DFT results

DFT-r2SCAN gives Zn substituting for B in Li3ScB2O6 in P21/c (1 in 8) a total magnetic moment per cell of 1 Bohr magnetons and a maximum spin magnetic moment on a single atom of 0.335 Bohr magnetons.
N12 gives AgIn4SbSe8 in R3m an average DOS within approximately ±0.4 eV of the Fermi level of 0.170 states/eV per atom.
DFT-PBEsol gives a (101) thin film of Mg3AuAg2 (around 9 Å thick, {310} surface in the parent cubic setting, substitutional Li on the outermost Ag sites) an electron work function of 3.1 eV.
DFT-PBEsol gives HfNb2VC4 in I4/mmm an elastic constant C33 of 670.6 GPa, an elastic constant C44 of 170.3 GPa, a Poisson's ratio (Hill) of 0.218, a longitudinal wave velocity of the polycrystalline aggregate of 8.024 km/s, a polycrystalline shear wave velocity of 4.820 km/s and an elastic-constant Debye temperature TD of 718.0 K.
DFT-r2SCAN predicts that a tungsten substitutional on niobium in Zr4NbC5 in I4/mmm (substitution level 1/5) has an average DOS within approximately ±0.4 eV of the Fermi level of 0.223 states/eV per atom.
DFT-r2SCAN predicts that half-Heusler TiIrAs in F-43m (remark: doubtful) has an electron band mass of 0.24 mₑ.
rVV10 gives a two-dimensional structure of Sn2TeSe6 in C2/m (1 monolayer) an E_vac − E_CBM of 5.3 eV.
DFT-r2SCAN gives a tin substitutional on gallium in Mg4Au3Ga in P4/mmm (substitution level 1/4) (remark: doubtful) an average DOS within approximately ±0.4 eV of the Fermi level of 0.264 states/eV per atom.
DFT-r2SCAN predicts that ordered Cd0.4Zn0.6S0.4Te0.6 in R3m has an electron band mass of 0.13 mₑ.
DFT-PBEsol gives ordered Al0.25In0.75O in Amm2 a heat of formation of -1.7 eV/atom.
HLE16 predicts that a palladium substitutional on tantalum in M-YTaO4 (substitution level 1/4) has a calculated maximum bandgap in the neighbourhood of the Fermi energy of 1.775 eV and a calculated energy separation between the highest filled and lowest empty states of 0.083 eV. Experiment gives undoped YTaO4 (C2/c) a band gap of 5.0 eV (transmittance).
DFT-HSE06 predicts that CaPd4Bi2 in P42/mnm has an average DOS within approximately ±0.4 eV of the Fermi level of 0.396 states/eV per atom.
r2SCAN+rVV10 predicts that ScNb2B4 in Immm has a heat of formation of -0.9 eV/atom.
Stillinger-Weber (force field) gives ordered Cd0.6Hg0.4S0.4Te0.6 in Cm (remark: without LO-TO splitting) a highest optical phonon frequency at Γ of 344 1/cm.
DFT-PBEsol predicts that the (101) surface of Rh2AgSn2 in P4/mbm (11.4 Å film) has an electron work function of 4.5 eV.
DFT-r2SCAN gives W6Mo (100) in I4/mmm (7.9 Å thick) (remark: doubtful: the cells may differ in a second way, such as a distortion that only some of them made, so their differences needn't come from the stated change) an average DOS within approximately ±0.2 eV of the Fermi level of 1.002 states/eV per atom.
DFT-PBEsol predicts that a sulfur substitutional on tellurium (site 3 of 4) in ordered Hg0.4Zn0.6Se0.2Te0.8 in Cm (substitution level 1/12) has a ΔE_sub of -0.3 eV.
SOGGA predicts that Sc5SnTe5 (100) in C2/m (6.1 Å thick) has an electron work function of 4.0 eV.
r2SCAN-L predicts that a neutral Hf vacancy (site 1 of 3) in Hf2Se3 in R-3 (30-atom cell) has an average DOS within approximately ±0.4 eV of the Fermi level of 0.390 states/eV per atom.
r2SCAN+D3(BJ) gives a sheet of TaPtSe3Te in Cm (4 layers) a cleaving energy of 0.4 J/m^2.
DFT (LDA) predicts that Zr2PS2 in R-3m (remark: without LO-TO splitting) has a highest optical phonon frequency at Γ of 401 1/cm.
r2SCAN+SOC gives Pt8In2P in Cmmm an average DOS within approximately ±0.4 eV of the Fermi level of 0.423 states/eV per atom.
DFT-HSE06 gives TiV2Mo in Fm-3m a calculated energy gap of 0.0 eV.
GAM gives NiSnTe4 in P2/m an average DOS within approximately ±0.4 eV of the Fermi level of 0.538 states/eV per atom.
RS-DDH gives a platinum substitutional on nickel in Li2NiO3 in C2/m (substitution level 1/8) a calculated maximum bandgap in the neighbourhood of the Fermi energy of 2.378 eV and a calculated energy separation between the highest filled and lowest empty states of 2.378 eV.
DFT-PBEsol predicts that an oxygen substitutional on phosphorus (next to 5 Nb and 1 Ta) in Ta2Nb4As3P3 in Cm (substitution level 1/9) has an average DOS within approximately ±0.4 eV of the Fermi level of 0.271 states/eV per atom.
DFT (LDA) gives ZrMnPt2 in I4/mmm a net spin moment of 0.9 μB per atom.
rev-vdW-DF2 predicts that Sb6Se6Te2S in Cm has an E_mix (ref. Sb2Se2Te and Sb2Se2S, both R3m) of 2.244 meV/atom.
DFT-r2SCAN gives a silicon substitutional on aluminum (site 1 of 2) in In4Al2P3As3 in P3m1 (substitution level 1/8) (remark: doubtful: the moment doesn't fit the electron count, so bands are partly filled on this k-mesh) a total magnetic moment per cell of 0.556 Bohr magnetons and a maximum spin magnetic moment on a single atom of 0.120 Bohr magnetons.
DFT-PBEsol predicts that a zirconium substitutional on tantalum in TaWMo4Al2 in R-3m (substitution level 1/4) has an average DOS within approximately ±0.4 eV of the Fermi level of 0.938 states/eV per atom.
DFT-r2SCAN predicts that a zinc substitutional on copper (site 1 of 4) in Cu9Sn2Sb in C2/m (substitution level 1/36) has a lattice parameter along the a axis of 5.462 Å, a lattice constant b of 5.462 Å, a c lattice constant of 11.79 Å, a doped-site bond distance d_avg, averaged over the 12 nearest neighbours of 2.729 Å and a volumetric strain based on volume per atom of 0.599 %.
DFT-HSE06 gives the (11-20) surface of AuCoO2 in R-3m (10.0 Å film) an IP of 4.8 eV.